Simulation summary

We ran r²SCAN+rVV10 on TiSn3S7Se (P3m1) and found that its lattice constant a is 3.629 Å, its lattice constant c is 23.86 Å, its density is 4.316 g/cm³ and its mean distance to the nearest neighbour is 2.549 Å.
We ran PBE on a sheet of SnGeSe4 (+2.4% biaxial strain in its plane) (remark: doubtful) and found that its mean electron mass is 0.34 electron masses.
We ran PBE on indium trifluoride (InF3) (Pm-3m) (remark: doubtful) and found that its hole mass (harmonic mean over directions) is 3.160 m_e.
When BaB2S4 (Cc) (+2.4% biaxial (100) strain at constant perpendicular cell length) is calculated with HSE06@PBE, the calculated smallest direct gap is 3.791 eV.
We ran PET-MAD-S 1.6 (machine-learned potential) on CdHgSTe (Pmm2) (+1% biaxial strain in the (001) plane) and found that its energy relative to the unstrained cell is 0.742 meV/atom and its mean in-plane stress, positive in tension is 0.378 GPa.
When CrTiVN3 (P-3m1) is calculated with PBEsol, the density is 6.084 g/cm³, the mean distance to the nearest neighbour is 2.054 Å, the lattice constant a is 2.944 Å, the lattice constant c is 14.03 Å and the mean distance from the V site to its 6 nearest neighbours is 2.058 Å.
We ran HSE06@PBE on BaSrLaRuO6 (R3) and found that its calculated band gap is 2.29 eV.
We ran PET-OMat-S+D3(BJ) (machine-learned potential) on BiNbBr8 (C2/m) (ε_biax = -0.75% in the (001) plane) and found that its volume is 32.2 Å³ per atom.
We ran r2SCAN on FeCo2Pt (Pmm2) (uniaxial strain ε = +2.4% along [010]) and found that its calculated band gap is 0.00 eV.
We ran rev-vdW-DF2 on AlTiGeN (P-6m2) (remark: doubtful: the k-mesh, or the interpolation on it, may be too coarse) and found that its density of states within about 0.2 eV of the Fermi level is 0.350 states/eV per atom.
We ran rVV10 on germanium(II) telluride (GeTe) (P63mc) and found that its energy of formation is 0.03 eV per atom. Measurements on GeTe (R3m) find a formation enthalpy of -33.5 kJ/mol.
When Cd3MgZn2O6 (P31m) is calculated with WC, the volume is 13.9 Å³ per atom.
When tungstenite (tungsten(IV) sulfide) (P63/mmc) is calculated with rVV10, the volume is 18.6 Å³ per atom. As measured, it has a volume of 17.68 Å³/atom (diffraction).
When wurtzite zinc monoxide (P63mc) (uniaxial ε_[11-20] = +1%, ε⊥ = 0) is calculated with PBEsol, the lowest optical phonon at the zone centre (negative if imaginary) is 95.62 cm⁻¹.
When YGa4N5 (R-3m) is calculated with PBE, the volume is 10.9 Å³ per atom.
We ran PET-OMAD-S (machine-learned potential) on NbSiC2 (P3m1) and found that its lowest optical phonon at the zone centre (negative if imaginary) is 45.82 cm⁻¹.